First-principles data

Task: estimate the GGA-PBEsol result for Na3H2At in I4/mmm.
Answer: static ε_r 10.4

Task: estimate the PET-OMat-S (machine-learned potential) result for La2TiNbGe2 in P-4m2.
Answer: bulk modulus 62 GPa

Q: What does WC+SOC give for BaPdSnSi2 in I4mm ([001], [110] shear strain component = +1.5%)?
A: The DOS within ~0.2 eV of E_F is 0.361 states/eV per atom.

Q: What does SevenNet-0 (machine-learned potential) give for Ti2FeSn3 in Cmmm (remark: not the ground state)?
A: The formation energy from the elements is -0.26 eV/atom.

Task: estimate the GGA-PBEsol result for Al4N2PSb in Pm (+1.5% [001] uniaxial strain).
Answer: theoretical bandgap 0.00 eV

Q: What does SevenNet-0 (machine-learned potential) give for In3Al2GaSb6 in P31m (+1.5% equibiaxial strain in (0001))?
A: The E_strained − E_unstrained is 2.871 meV atom⁻¹ and the average of the two in-plane principal stresses (tension taken as positive) is 0.934 GPa.

Task: estimate the r²SCAN result for Na4BaP2 in R-3m.
Answer: lowest zone-center optical phonon frequency (negative if imaginary) 66.43 cm⁻¹, average electronic part of the relative permittivity 6.892 and n_avg (long-wavelength limit, mean over directions) 2.625

Task: estimate the PET-OMat-S (machine-learned potential) result for Mn2B in I4/mcm (remark: without LO-TO splitting).
Answer: ω_max(Γ) 605 cm⁻¹

Q: What does revPBE0 give for SnZr3SSe7 in P3m1?
A: The theoretical bandgap is 1.73 eV.

Q: What does DD-r²SCANH give for PoSe2 in C2/m?
A: The theoretical bandgap is 1.02 eV.

Q: What does HSE give for Y2InGa in Amm2?
A: The DOS within ~0.2 eV of E_F is 0.639 states/eV per atom.

Experimentally, FePt (P4/mmm) has an ordered moment of 2.8 μB (for Fe, by neutron diffraction, on a bulk sample).
Q: What does r²SCAN give for L10 FePt in P4/mmm (lattice fixed to that of RuPt)?
A: The DOS within ~0.2 eV of E_F is 0.596 states/eV per atom, the mean carrier speed at the Fermi energy is 5.724 10⁵ m/s, the spin polarization ratio near the Fermi energy is -50.28 % and the largest atomic spin magnetic moment is 3.302 Bohr magnetons.

Task: estimate the r²SCAN result for CsBe4P3 in P4/mmm.
Answer: formation energy from the elements -0.46 eV/atom

Q: What does GGA-PBEsol give for InBiO4 in Cmcm?
A: The formation energy from the elements is -0.97 eV/atom.

Q: What does HSE give for W2Cr3Mo in Amm2?
A: The formation energy from the elements is 0.59 eV/atom.

Q: What does GGA-PBEsol give for Li5HF4 in R-3m (+3% biaxial strain in (0001), no Poisson relaxation)?
A: The static ε_r is 12.3.

Task: estimate the TASK result for Sb2S2Te in R-3m (-1.5% equibiaxial strain in (0001)).
Answer: theoretical lowest direct bandgap 1.395 eV

Task: estimate the r²SCAN result for ordered In0.25Ga0.25Al0.5Sb in Cm.
Answer: theoretical lowest direct bandgap 0.724 eV

Measurements on NiWO4 (P2/c) find an ordered moment of 2.25 μB (single crystal, for Ni, single-crystal neutron diffraction).
Q: What does B1WC give for NiWO4 in P2/c (remark: not the ground state)?
A: The largest atomic spin magnetic moment is 1.687 Bohr magnetons.

Q: What does HSE give for In3Al3Sb2As4 in P3m1 (-3% biaxial strain in the (11-20) plane, other dimensions held) (remark: without LO-TO splitting)?
A: The ω_max(Γ) is 397 cm⁻¹.

Task: estimate the HSE result for delta-Pd2Al3 in P-3m1 (remark: without LO-TO splitting).
Answer: ω_max(Γ) 334 cm⁻¹

Task: estimate the PET-MAD-S 1.6 (machine-learned potential) result for InAl4NAs4 in R3m.
Answer: average volume per atom 21.2 Å³ per atom

Q: What does HSE give for ordered Mg0.5Hg0.5S0.25Se0.75 in P3m1 (-3% biaxial strain in (10-10), no Poisson relaxation)?
A: The theoretical lowest direct bandgap is 1.029 eV, the E_strained − E_unstrained is 18.41 meV atom⁻¹ and the average of the two in-plane principal stresses (tension taken as positive) is -3.843 GPa.

Q: What does HSE give for YTa3Al8 in R3m (lattice fixed to that of YZr3Al8)?
A: The theoretical bandgap is 0.00 eV.